DFT results

4H-Ag (P63/mmc) (+1% uniaxial strain along [11-20]) was studied in r²SCAN, where its cell parameter a equals 2.883 Å, its c equals 9.559 Å, its ρ equals 10.33 g/cm3, its average nearest-neighbor distance equals 2.883 Å, its minimum distance from Ag to its nearest neighbors equals 2.883 Å and its average transverse strain equals -0.421 %. Experiment gives unstrained Ag (P63/mmc) a = 2.886, c = 10 Å (diffraction). Experiment gives unstrained Ag (phase not stated) a density of 10.5 g/cm³ (293 K, cubic).
Within PBEsol, CoNi2Sn (P4/mmm, tetragonal) (on the lattice of RhNi2Sn) is found to have a net magnetic moment μ of 0.29 μB/atom.
KLiO4S (I-4, tetragonal) (on the lattice of LiAgSO4) was studied in PBEsol, where its average nearest-neighbor distance equals 1.679 Å and its mean distance d_avg of the 4 nearest atoms from the K site equals 2.549 Å.
Within HSE06, As6Cd6RaSr2 (P-31m, trigonal) is found to have a calculated minimum direct band gap of 0.779 eV.
4H-Ge (P63/mmc, hexagonal) (+1% uniaxial strain along [0001]) was studied in PET-MAD-S 1.6 (machine-learned potential), where its volume equals 23.2 Å³/atom. Measurements on unstrained Ge (Fd-3m) find a volume of 22.64 Å³/atom (298 K, diffraction).
Within HSE06, FeNi4Pd4 (C2/m, monoclinic) (-1% biaxial strain in the (100) plane) is found to have a calculated band gap E_g of 0.00 eV.
Within AM05, ordered Ge0.6Si0.4 (Imma, orthorhombic) is found to have a formation enthalpy of 0.02 eV per atom.
Within PET-OMat-S (machine-learned potential), HfMoPdTi (P4mm, tetragonal) (+1.2% biaxial strain in the (001) plane) is found to have an energy relative to the unstrained structure of 3.946 meV per atom and a mean in-plane normal stress in the tension-positive convention of 3.016 GPa.
NbNi2Pt3Al2 (P3m1) was studied in vdW-DF-cx, where its density of states within about 0.2 eV of the Fermi energy equals 0.536 states/eV per atom.
Within HSE06, Cs3MoO3Cl3 (R3) is found to have a ρ of 3.733 g/cm3, an average nearest-neighbor distance of 2.474 Å, a cell parameter a of 7.464 Å, a c of 17.95 Å and a mean radius of the first coordination shell around the chlorine site of 2.653 Å.
Within MACE-MPA-0 (machine-learned potential), Mn3TiV6Zr2 (Immm, orthorhombic) (-0.5% uniaxial strain along [001]) is found to have a volume of 14.2 Å³/atom.
Ge2Ga2S5 (P-3m1) (-3.6% biaxial strain in the (0001) plane) was studied in LDA, where its volume equals 17.5 Å³/atom.
Within HSE06, AsCeSb (P4/nmm, tetragonal) (on the lattice of UAsSb) is found to have a calculated band gap E_g of 0.00 eV.
Within r²SCAN, Rh3SbZn2 (P-3m1, trigonal) (-2.4% uniaxial strain along [11-20]) is found to have an average transverse strain of 1.240 %.
Within r²SCAN, Zn2GaAl (C2/m) (-2.4% biaxial strain in the (001) plane) is found to have a distance from Al to its farthest first-shell neighbor of 2.864 Å and a relative change in the (001) interplanar spacing of 1.672 %.
Within LDA, Al2BrClTe2 (Cm, monoclinic) is found to have a calculated minimum direct band gap of 2.267 eV.
Within PET-MAD-S 1.6 (machine-learned potential), AcBiK2S4 (P2/m, monoclinic) is found to have a lowest ω_opt(Γ) (< 0 if imaginary) of -27.85 cm-1.
Within vdW-DF, AgGaO2 (Pna21) (+1.8% shear strain between [001] and [010]) is found to have a calculated minimum direct band gap of 0.536 eV. When unstrained AgGaO2 (Pna21) is measured, the band gap is 2.2 eV (powder).
CdMgS4Zn2 (R3m, rhombohedral) (-1.5% biaxial strain in the (0001) plane) was studied in r²SCAN, where its cell parameter a equals 3.878 Å, its c equals 39.29 Å, its ρ equals 3.852 g/cm3, its average nearest-neighbor distance equals 2.364 Å, its minimum distance from Zn to its nearest neighbors equals 2.317 Å and its distance from Zn to its farthest first-shell neighbor equals 2.365 Å.
Au2Br3Cs (Cmcm, orthorhombic) was studied in SevenNet-0 (machine-learned potential) (remark: doubtful: it relaxed to a cell whose proportions differ from the given one's by over 8%), where its formation enthalpy equals -0.71 eV per atom.
Within PBEsol, tetragonal perovskite KNbO3 is found to have a volume of 12.8 Å³/atom. Experiment gives it a volume of 12.98 Å³/atom (diffraction).
Ti2Ag (Cmcm) was studied in PBEsol+DMFT, where its largest lasting magnetic moment of any d shell in the paramagnetic regime equals 0.438 Bohr magnetons, its largest equal-time local magnetic moment of any d shell equals 1.730 Bohr magnetons and its QP mass enhancement equals 1.397.
NbMo2Se4Te2 (P3m1) was studied in rev-vdW-DF2, where its volume equals 23.1 Å³/atom.
AlF6InSr (P312, trigonal) was studied in rMS-RPBEl (remark: doubtful), where its reciprocal of the direction-averaged inverse hole effective mass equals 1.872 m_0.
Within PBEsol, As3CuSn2 (Cc, monoclinic) is found to have a volume of 25.3 Å³/atom.
Within PBEsol, Co10CuRu (Cm, monoclinic) is found to have a net magnetic moment μ of 1.25 μB/atom.
Within BEEF-vdW, SnRhF6 (R-3) (remark: doubtful: it includes the strain energy of another functional's geometry) is found to have a formation enthalpy of -2.00 eV per atom.
Within r²SCAN, an ultrathin sheet of Cl3Ti is found to have an electron affinity (EA) of 5.11 eV.
Within MACE-MPA-0 (machine-learned potential), C3OSn4 (R-3m, rhombohedral) is found to have a volume of 14.0 Å³/atom.
CdMnOS (Pmmn, orthorhombic) (spins up-up-down-down) was studied in LDA, where its net magnetic moment μ equals 0.00 μB/atom.
Ga2O6SnZn (R3, rhombohedral) was studied in PET-MAD-S 1.6 (machine-learned potential), where its volume equals 10.5 Å³/atom.
Within B1WC, Ag2SiTe3 (Cc, monoclinic) is found to have a calculated minimum direct band gap of 1.122 eV.